DFT results

* chalcopyrite CuGaSe2 [I-42d]: PBE+D3 formation energy -0.5 eV per atom; vs measured: formation enthalpy -316.6 kJ/mol
* LiBC5 [Amm2], (010) facet, 3.8 Å thin film: PBEsol+D3 work function 5.5 eV
* C54 TiGe2 [Fddd], (001) surface, 4.4 Å film: DFT (PBEsol) density of states within about 0.2 eV of the Fermi level 0.755 states/eV per atom
* SbPbAsO6 [P312], (11-20) facet, 7.8 Å thin film: DFT (r2SCAN) surface energy 1.0 J/m²
* Mg2ZnO3 [P-3m1], (11-20) facet, 4.5 Å thin film: PBE+D3 theoretical smallest direct gap 0.392 eV
* Zn3S2Se [Imm2], (010) surface, 11.6 Å film: optB88-vdW electron affinity 4.0 eV
* RuNiCu [I4mm], (110) surface, 7.3 Å film: DFT (PBE) density of states within about 0.2 eV of the Fermi level 1.307 states/eV per atom, spin polarisation near the Fermi level -2.81 %, largest spin moment on one atom 0.922 μB
* ZrTaC2 [R-3m], neutral C vacancy, 28-atom cell, from the pure elements: PET-MAD-S 1.6 (machine-learned potential) formation energy 1.2 eV
* silicon dioxide (SiO2) [C2221], (110) facet, 12.9 Å thin film: DFT (LDA) ionization energy 7.1 eV; vs measured: SiO2 (amorphous): ionisation energy 9.4 eV
* filled skutterudite LaOs4P12, Sb dopant on a P site (SbP), 1/24 substitution: DFT (PBEsol) lattice constant a 8.127 Å, mean distance from the doped site to its 4 nearest neighbours 2.520 Å, change in volume per atom 2.081 %
* HfZrSe4 [C2/m]: PBE+D3(BJ) lattice constant a 13.71 Å, lattice constant b 3.727 Å, lattice constant c 6.448 Å, density 6.687 g/cm³, mean distance to the nearest neighbour 2.671 Å, β of the conventional cell 118.0 °
* KYS2 [R-3m], (11-20) facet, 8.1 Å thin film: DFT (PBEsol) ionization energy 4.7 eV
* Ag2GaSn [P-6m2]: DFT (PBE) volume 20 Å³ per atom
* GaAlS3 [C2/m]: PW91 electron effective mass 0.61 electron masses
* IrSbS [Pmn21], (100) facet, 9.6 Å thin film: revPBE work function 4.8 eV
* Ti2CN [R-3m], (11-20) facet, 8.9 Å thin film: DFT (LDA) mean distance to the nearest neighbour 2.034 Å, distance between the film's outermost nuclei 7.511 Å, shortest distance between two atoms 1.976 Å
* zirconium disilicide (ZrSi2) [Cmcm], (001) facet, 9.1 Å thin film: PBE+rVV10L work function 4.4 eV; vs measured: ZrSi2 (Cmcm): work function 3.95 eV
* ZrTiSi2O8 [P-4m2]: PW91 volume 22 Å³ per atom
* FeCoPt [Imm2]: DFT (PBEsol) magnetic moment 1.6 μB per atom
* Sn2Ge2TeSe3, 2D slab: r2SCAN+rVV10 theoretical band gap 1.2 eV
* GaBiO3 [R3c]: DFT (PBE) volume 13 Å³ per atom
* RbCd4As3 [R-3m], neutral Cd monovacancy (VCd) (3-fold site), 32-atom supercell, referenced to the pure elements: DFT (r2SCAN) formation energy 2.1 eV
* 2H-MoTe2 [P63/mmc], sheet, 2 layers: GLLB-SC theoretical smallest direct gap 1.515 eV; vs measured: bulk MoTe2 (P63/mmc): smallest direct gap 1.03 eV (room-temperature photoluminescence)
* FeNi2 [P2/m], (001) facet, 12.1 Å thin film: DFT (r2SCAN) work function 5.1 eV
* Li12Cl9IBr2 [C2/m]: LAK (remark: doubtful: it includes the strain energy of another functional's geometry) formation energy -2.0 eV per atom
* tin(II) sulfide (SnS) [Pnma], (110) facet, 3.8 Å thin film: WC electron affinity 4.2 eV; vs measured: SnS (Pnma): electron affinity 3.65 eV (single crystal, 300 K, XPS and IPES)
* baddeleyite (zirconium oxide), (001) facet, 8.0 Å thin film: DFT (PBE) (remark: doubtful: the cells may differ in a second way, such as a distortion that only some of them made, so their differences needn't come from the stated change) surface energy 1.1 J/m²; vs measured: ZrO2 (monoclinic, P21/c): mean surface energy 2.9 J/m² (surface enthalpy, hydrated surface, averaged over facets, calorimetry on nanoparticles)
* CoNi3Si8 [Cmmm]: DFT (r2SCAN) density of states within about 0.4 eV of the Fermi level 0.157 states/eV per atom
* ThNi [Pnma], Mn substituting for Ni (site 2 of 2), 1 in 16: DFT (PBEsol) density of states within about 0.4 eV of the Fermi level 0.943 states/eV per atom
* delafossite YCuO2 [R-3m], (11-20) surface, 5.3 Å film: DFT (PBEsol) theoretical smallest direct gap 1.922 eV
* GaAl5As6 [Pmm2], neutral antisite As on the Al sublattice (AsAl) (site 3 of 3), simulation box of 24 atoms: DFT (PBEsol) mean outward shift of the defect site's first shell of neighbours 0.128 Å, largest shift of a host atom 0.131 Å
* Cs2Rb3KBr6 [Cmmm]: PBE+D3(BJ) energy of mixing from CsRbBr2 and RbKBr2 in the P4/mmm structure 7.642 meV/atom